We ran AM05 on ZnY₃C in Pm3̄m, cubic and found that its formation energy from the elements is -0.2 eV atom⁻¹.
We ran optB88-vdW on SrZrPb2O7 in C2 (remark: doubtful: it includes the strain energy of another functional's geometry) and found that its formation energy from the elements is -2.1 eV atom⁻¹.
When Pd₄CuSi₃ in P4/mmm, tetragonal is calculated with PET-MAD-S 1.6 (machine-learned potential), the lowest zone-centre optic mode frequency (negative when imaginary) is 23.90 1/cm.
We ran PET-OMat-S (machine-learned potential) on η-Ti₃N₂ and found that its elastic stiffness c44 is 58.69 GPa, its ν (Hill average) is 0.298, its longitudinal sound speed in the polycrystalline material is 7.830 km/s, its transverse sound velocity v_t of the polycrystalline aggregate is 4.202 km/s and its Debye temperature derived from elastic moduli is 621.7 K.
We ran GGA-PBEsol on Ti₃ZrC₂As₂ in P3m1, trigonal (with the lattice vectors of Ti₃TaC₂As₂) and found that its bulk resistivity at room temperature is 35 μΩ·cm.
When HgGaBr₄ in P1̄, triclinic (4.5 GPa) is calculated with vdW-DF2, the calculated minimum direct energy gap is 2.317 eV.
When BaTiNb₂O₈ in P3̄m1, trigonal (+3% [112̄0] uniaxial strain, lateral dimensions fixed) is calculated with r²SCAN, the calculated electronic band gap is 3.3 eV.
We ran rSCAN on Na₂ZnSiS₂Se₂ in Fmm2, orthorhombic and found that its calculated minimum direct energy gap is 1.976 eV.
We ran HSE06+D3 on HgPtCl6 in C2/m (+3% uniaxial strain along [001]) and found that its lattice parameter along the a axis is 6.370 Å, its cell length b is 10.62 Å, its lattice constant c is 6.548 Å, its ρ is 4.871 g/cm^3, its average nearest-neighbor distance is 2.350 Å and its shortest bond length from Hg to its first coordination sphere is 2.594 Å.
When IrPdCuGa in F4̄3m, cubic (+2% (001) biaxial strain) is calculated with GGA-PBEsol (remark: without LO-TO splitting), the maximum zone-center phonon frequency (no LO-TO splitting) is 212 1/cm.
When Cd₄SbAsI₂ in I4̄, tetragonal is calculated with LDA, the formation energy from the elements is -0.3 eV atom⁻¹.
When As₄SO₃ in P1, triclinic is calculated with rVV10, the formation energy from the elements is -0.6 eV atom⁻¹.
When La₂TiO₅ in Cmcm, orthorhombic is calculated with r²SCAN (remark: doubtful), the hole effective mass (harmonic mean over directions) is 2.226 m₀.
We ran GGA-PBEsol on Fe₅Ni in P4/mmm, tetragonal (remark: not the ground state) and found that its lowest zone-centre optic mode frequency (negative when imaginary) is 82.70 1/cm.
We ran PET-OMat-S (machine-learned potential) on MgAl2TiO6 in R-3 and found that its lowest zone-centre optic mode frequency (negative when imaginary) is 119.5 1/cm, its average κ_L at 300 K is 7.373 W m-1 K-1, its κ_ph(300 K) perpendicular to the c axis is 9.023 W m-1 K-1, its c-axis component of the lattice thermal conductivity tensor at 300 K is 4.074 W m-1 K-1 and its direction-averaged lattice contribution to the thermal conductivity at 300 K with every element isotopically pure is 7.414 W m-1 K-1.
When geikielite (magnesium titanate) in R3̄, rhombohedral is calculated with rigid-ion Morse (force field), the atomic volume is 11 Å^3/atom. As measured, MgTiO3 (R-3) has a volume of 10.25 Å³/atom (diffraction).
When TiSiO4 in I-4m2 is calculated with r²SCAN (remark: doubtful), the m_e* is 1.13 m₀.
When LaIrGe in P6̄m2, hexagonal is calculated with PET-OMat-S (machine-learned potential), the atomic volume is 23 Å^3/atom.
We ran r²SCAN on ZrNb₃N₄ in I4/mmm, tetragonal and found that its atomic volume is 11 Å^3/atom.
We ran vdW-DF3-opt2 on CuGaAl in F4̄3m, cubic and found that its average DOS within approximately ±0.2 eV of the Fermi level is 0.290 states/eV per atom and its average electron speed at the Fermi level is 11.60 10⁵ m/s.
When D03 Fe₃Ge (+1% (110) biaxial strain) is calculated with r²SCAN (remark: without LO-TO splitting), the maximum zone-center phonon frequency (no LO-TO splitting) is 287 1/cm.
When Zr₄NiPd in I422, tetragonal is calculated with mBEEF, the formation energy from the elements is -0.4 eV atom⁻¹.
When InMgF₃ in Pm3̄m, cubic is calculated with GGA-PBEsol (remark: doubtful: two programs disagree under PBEsol), the total (electronic + ionic) dielectric constant is 53.
When AlIn3Ga2As2P4 in C2 is calculated with SCAN (remark: doubtful: it includes the strain energy of another functional's geometry), the excess enthalpy over a mechanical mixture of I4̄m2 In₂GaAsP₂ and I4̄m2 Al₂GaAsP₂ is 2.173 meV atom⁻¹.